First-principles data

Compound, Space group, System, Method, Result, measured
Al3GaN2P2, Pm, uniaxial [001] strain of +1.5%, evGW@r2SCAN, theoretical Eg^dir 2.209 eV, -
calcium titanate-type Al2MgO4, -, uniaxial [100] strain of +1.5%, HISS, theoretical Eg^dir 8.409 eV, -
Ca4ClIN2, R-3m, -, HSE, theoretical Eg^dir 3.534 eV, -
beta-cristobalite O2Si, I-42d, "under biaxial strain of +4.5% in the (110) plane, other dimensions fixed", HSE, "theoretical Eg^dir 7.121 eV; strain-induced change in total energy 17.30 meV atom⁻¹; average in-plane normal stress (+ tensile, − compressive) 4.062 GPa", "unstrained O2Si (P42/mnm): optical gap = 8.75 eV (single crystal, 290 K, optical absorption threshold)"